Simulation summary

Zn2ZrTiO6 (space group C2/m, monoclinic), (001)-plane biaxial strain: +2% | GGA-PBE | cell volume per atom: 13.1 Å3/atom
MoSn2S3Se3 (space group P3m1, trigonal) | rev-vdW-DF2 | cell volume per atom: 22.6 Å3/atom
Cs2PdC2 (space group P-3m1, trigonal) | PET-OMat-S+D3(BJ) (machine-learned potential) | cell volume per atom: 29.2 Å3/atom [experiment: volume = 29.02 Å³/atom (diffraction)]
Mg5ZnO6 (space group P31m, trigonal), (10-10)-plane biaxial strain: +1% | PET-MAD-S 1.6 (machine-learned potential) | cell volume per atom: 11.9 Å3/atom
ZrCl4 (space group P2/c) | PBE+D3(BJ) | cell volume per atom: 27.6 Å3/atom [experiment: volume = 27.82 Å³/atom (diffraction)]
Mg2SnSiN4 (space group I-4, tetragonal), uniaxial strain ∥ [001]: -1.6% | GGA-PBE | cell volume per atom: 12.4 Å3/atom
Lu3Mn3Ga2Si (space group P-6, hexagonal) | PET-OMat-S (machine-learned potential) | cell volume per atom: 18.3 Å3/atom [experiment: Lu3Mn3Ga2Si (P-62m): volume = 18.78 Å³/atom (diffraction)]
tetragonal GeO2, Pnnm starting model | rigid-ion Morse (force field) | cell volume per atom: 9.4 Å3/atom [experiment: volume = 9.21 Å³/atom (diffraction)]
Sr4RuIrO8 (space group C2/m) | GGA-PBEsol | cell volume per atom: 13.5 Å3/atom
B2 NiAl, uniaxial strain ∥ [110]: -2% | GGA-PBEsol | cell volume per atom: 11.6 Å3/atom [experiment: unstrained NiAl (Pm-3m): volume = 11.96 Å³/atom (diffraction)]
ZnPbAl (space group P4mm, tetragonal) | GGA-PBE | cell volume per atom: 23.2 Å3/atom
Ru4Pt2NiAl7 (space group P4mm) | PET-OMat-S (machine-learned potential) | cell volume per atom: 13.6 Å3/atom
Fe3CoB2 (space group Fmm2), +2.4% uniaxial strain along [010] | GGA-PBE | cell volume per atom: 9.0 Å3/atom
Rb2CaZnF6 (space group P4/mmm, tetragonal) | PET-MAD-S 1.6+D3(BJ) (machine-learned potential) | cell volume per atom: 15.6 Å3/atom
BaIn2 (space group P4/nmm, tetragonal), uniaxial strain ∥ [110]: -1.5% | GGA-PBEsol | cell volume per atom: 32.9 Å3/atom
VMo4Si10 (space group I4/mmm, tetragonal) | PET-OMAD-S (machine-learned potential) | cell volume per atom: 13.1 Å3/atom
Sc2Ti2O7 (space group C2/m, monoclinic) | r²SCAN | cell volume per atom: 13.2 Å3/atom
Tl4Ga4S3Se5 (space group P3m1) | PBE+D3(BJ) | cell volume per atom: 26.3 Å3/atom
Sr2Zn3O5 (space group Immm), at 4 GPa | rigid-ion Morse (force field) | cell volume per atom: 12.4 Å3/atom
RuCoNiSi6 (space group P3m1, trigonal), (0001)-plane biaxial strain: -1.5% | LDA | cell volume per atom: 13.0 Å3/atom
TiMoS3 (space group P21/m), -0.75% biaxial strain in the (001) plane | GGA-PBEsol | cell volume per atom: 16.0 Å3/atom
NbZrCN (space group R3m, rhombohedral), pressure: 2.5 GPa | GGA-PBE | cell volume per atom: 11.7 Å3/atom
K3W2OBr10 (space group I4/mmm, tetragonal) | GGA-PBE | cell volume per atom: 32.6 Å3/atom
MnZnSi2O6 (space group C2/c, monoclinic) | PBE+U | cell volume per atom: 12.1 Å3/atom
CuAu-ordered InGaP2 (space group P-4m2, tetragonal) | LDA | cell volume per atom: 22.2 Å3/atom
rock-salt PbTe (space group Fm-3m, cubic) | r²SCAN | cell volume per atom: 34.9 Å3/atom [experiment: volume = 33.90 Å³/atom (diffraction)]
CdSnSiGeO7 (space group P1, triclinic), (001)-plane biaxial strain: -2% | GGA-PBE | cell volume per atom: 12.7 Å3/atom
Li2AgPb (space group F-43m, cubic) | GGA-PBEsol | cell volume per atom: 18.2 Å3/atom [experiment: volume = 18.61 Å³/atom (diffraction)]
Pb2ZrTiO6 (space group I4/m, tetragonal), (001)-plane biaxial strain: +2.4% | MACE-MPA-0 (machine-learned potential) | cell volume per atom: 14.0 Å3/atom
hcp Co (space group P63/mmc, hexagonal) | PET-OMat-S (machine-learned potential) | cell volume per atom: 10.8 Å3/atom [experiment: volume = 11.07 Å³/atom (diffraction)]
Pt (space group Fm-3m), +1.2% biaxial strain in the (111) plane | PET-OMAD-S (machine-learned potential) | cell volume per atom: 15.1 Å3/atom [experiment: unstrained Pt (Fm-3m): volume = 15.08 Å³/atom (diffraction)]
Au4In7Sb (space group Amm2), at 2 GPa | GGA-PBEsol | cell volume per atom: 22.9 Å3/atom